DFT-r2SCAN predicts that Mg4VO5 (R-3m) has a shear modulus G of 129 GPa and an E of 310 GPa.
DFT-PBEsol gives LaCo4Ru (Cmmm) a shear modulus G of 46 GPa and an E of 125 GPa.
DFT-r2SCAN predicts that WIr2Be9 (Pmmn) has a shear modulus G of 133.8 GPa and an E of 324 GPa.
r²SCAN+U+rVV10 predicts that Fe3O3(OH)3·H2O (P212121) has a shear modulus G of 58 GPa and an E of 147 GPa.
r²SCAN+U gives FeO (iron(II) oxide) (I-4m2) a shear modulus G of 29 GPa and an E of 80 GPa. In experiments on FeO (cubic, Fm-3m), the shear modulus is 46.8 GPa (single crystal, isotropic average from single-crystal constants, nonstoichiometric wüstite, zero-pressure value of linear fit, GHz ultrasonic interferometry).
DFT-r2SCAN gives NbC6 (P6/mmm) a shear modulus G of 179 GPa and an E of 437 GPa.
DFT-r2SCAN gives Fe5Ga (Cmmm) a shear modulus G of 60 GPa and an E of 160 GPa.
DFT-r2SCAN predicts that Fe2AlB2 (P4/mbm) has a shear modulus G of 173 GPa and an E of 424 GPa. Experiment gives Fe2AlB2 (Cmmm) a shear modulus of 107.7 GPa (298 K, mechanical resonance) and a Young's modulus of 264.5 GPa (298 K, mechanical resonance).
DFT-r2SCAN predicts that Mn3Pd4Te4 (P-43m) has a shear modulus G of 18 GPa and an E of 50 GPa.
r²SCAN+rVV10 gives LiGa2SbSe2 (I-4m2) a shear modulus G of 23 GPa and an E of 59 GPa.
r²SCAN+rVV10 gives Na4CdO3 (P-1) a shear modulus G of 29 GPa and an E of 74 GPa.
DFT-r2SCAN predicts that MnFe2B4 (Immm) has a shear modulus G of 170 GPa and an E of 411 GPa.
r²SCAN+U gives Li4SrLa15Co4O32 (C2) a shear modulus G of 81 GPa and an E of 204 GPa.
r²SCAN+U gives Na2CrReO6 (P2_1/c) a shear modulus G of 97 GPa and an E of 237 GPa.
DFT-r2SCAN gives Li8RhS6 (R-3) a shear modulus G of 26 GPa and an E of 66 GPa.
DFT-r2SCAN gives Li2CrTi3N6 (Pm) a shear modulus G of 77 GPa and an E of 196 GPa.